{"formula": "Ni₂Cu₃Zn₃", "sg": "Pmmm, orthorhombic", "xc": "r2SCAN", "C_abs/V of a small sphere in water (400–700 nm) [μm²/μm³]": 18, "C_abs/V of a small sphere in water (700–1350 nm) [μm²/μm³]": 5.6}
{"formula": "Cs₆VF₁₂", "sg": "R3̄, rhombohedral", "xc": "r2SCAN", "nearest-neighbour bond length d(V–F) [Å]": 1.78, "nearest-neighbour bond length d(Cs–F) [Å]": 2.77}
{"formula": "Sc₅CoIn₄", "sg": "P4/mmm, tetragonal", "xc": "r2SCAN", "ΔEf [eV atom⁻¹]": -0.52}
{"formula": "Zr₂IrGa", "sg": "P2₁/m, monoclinic", "xc": "r2SCAN", "Im ε_inter at ħω = 0.5 eV": 61, "Im ε_inter at ħω = 0.75 eV": 37, "Im ε_inter at ħω = 1 eV": 31, "Im ε_inter at ħω = 1.25 eV": 29, "Im ε_inter at ħω = 1.5 eV": 24, "Im ε_inter at ħω = 2 eV": 21}
{"formula": "MgPt₃In₂", "sg": "P2/m, monoclinic", "xc": "r2SCAN", "Im ε_inter at ħω = 3 eV": 11, "Im ε_inter at ħω = 5 eV": 7.3}
{"formula": "Zr3Cu4Ge2", "sg": "P-62m", "xc": "r2SCAN", "stiffness coefficient c11 [GPa]": 228, "stiffness coefficient c12 [GPa]": 87.2, "stiffness coefficient c13 [GPa]": 114, "stiffness coefficient c33 [GPa]": 226, "stiffness coefficient c44 [GPa]": 109}
{"formula": "NiAs-type ScTe", "sg": "P6₃/mmc, hexagonal", "xc": "r2SCAN+rVV10", "density of states at the Fermi level [per eV per atom]": 0.68}
{"formula": "La10Sn4O3", "sg": "I4/mmm", "xc": "r2SCAN", "Sn 5p orbital occupancy per atom": 3.0, "occupied Sn 5p band centre relative to EF [eV]": -1.91, "O 2p orbital occupancy per atom": 4.7, "occupied O 2p band centre relative to EF [eV]": -5.45}
{"formula": "Pd6BP", "sg": "R-3", "xc": "r2SCAN", "ε′(633 nm)": -2.1, "ε2 at 633 nm": 16}
{"formula": "KCuHfSe2S", "sg": "Cmcm", "xc": "r2SCAN shifted to the HSE06 gap", "a-axis refractive index at 589 nm": 3.12, "refractive index nb at 589 nm": 2.71, "refractive index along the c axis at 589 nm": 3.18}
{"formula": "ScAlV₂O₆", "sg": "P1, triclinic", "xc": "r2SCAN+U", "avg. Bader charge (Sc) [e]": 2.08, "avg. Bader charge (Al) [e]": 2.59, "avg. Bader charge (V) [e]": 1.94, "avg. Bader charge (O) [e]": -1.42}
{"formula": "CaRuZn3", "sg": "Cmcm", "xc": "r2SCAN", "avg. Bader charge (Ca) [e]": 1.36, "avg. Bader charge (Ru) [e]": -0.74, "avg. Bader charge (Zn) [e]": -0.20}
{"formula": "Cu₂CoO₄", "sg": "Fd3̄m, cubic", "xc": "r2SCAN+U", "spontaneous magnetization [T]": 0.16, "P(EF) [%]": 13}
{"formula": "La₂Ni₄AgP₃", "sg": "P4̄m2, tetragonal", "xc": "r2SCAN", "avg. Bader charge (La) [e]": 1.56, "avg. Bader charge (Ni) [e]": -0.08, "avg. Bader charge (Ag) [e]": -0.21, "avg. Bader charge (P) [e]": -0.87}
{"formula": "Cm₅Re₂O₁₂", "sg": "C2/m, monoclinic", "xc": "r2SCAN", "mean atomic volume [Å^3/atom]": 14.2}
{"formula": "TaNiTe₅", "sg": "Cmcm, orthorhombic", "xc": "r2SCAN+rVV10", "Drude plasma energy ħΩ_p [eV]": 2.98, "RMS Fermi velocity [×10⁵ m/s]": 6.13, "interconnect figure of merit ρλ [×10⁻¹⁶ Ω m²]": 36.5, "minimum plasma frequency [eV]": 1.36, "maximum plasma energy ħω_p [eV]": 4.13, "ρλ along the most favorable axis [×10⁻¹⁶ Ω m²]": 20.9, "experiment": "plasma energy 3.97 eV (single crystal, along a, Drude-Lorentz fit to polarized infrared reflectance)"}